Simulation summary

Within DFT (PBEsol), Co₅Mg₁₂Ni [C222] is found to have a volume of 16.6 Å³ per atom.
orthorhombic GePd was studied in WC, where its volume equals 16.2 Å³ per atom. When it is measured, the volume is 15.75 Å³/atom (diffraction).
Bi2Sb2S3Se3 [Cm] was studied in MACE-MPA-0+D3(BJ) (machine-learned potential), where its volume equals 25.9 Å³ per atom.
Within DFT (PBE), In2GaP2As [I-4m2] is found to have a volume of 25.5 Å³ per atom.
CsI [Fm3̄m] was studied in DFT (PBEsol), where its volume equals 55.9 Å³ per atom. Experimentally, CsI (Pm-3m) has a volume of 47.62 Å³/atom (diffraction).
Fe2Ni3 [C2/m] was studied in MACE-MPA-0 (machine-learned potential), where its volume equals 11.3 Å³ per atom.
Cd₂Mg₃O₆Zn [C2/m] was studied in DFT (PBE), where its volume equals 11.1 Å³ per atom.
Within DFT (PBE), FeTaO4 [C2/m] is found to have a volume of 13.2 Å³ per atom.
Within PET-OMAD-S (machine-learned potential), AlAsPTl [P3m1] is found to have a volume of 24.8 Å³ per atom.
Within PBE+D3(BJ), InSe [R3m] is found to have a volume of 29.0 Å³ per atom.
Within DFT-LDA, Mn₃NZn [Pm3̄m] is found to have a volume of 10.0 Å³ per atom.
MnSb [P6₃/mmc] was studied in PET-OMat-S (machine-learned potential), where its volume equals 20.1 Å³ per atom. Measurements on it find a volume of 21.42 Å³/atom (diffraction).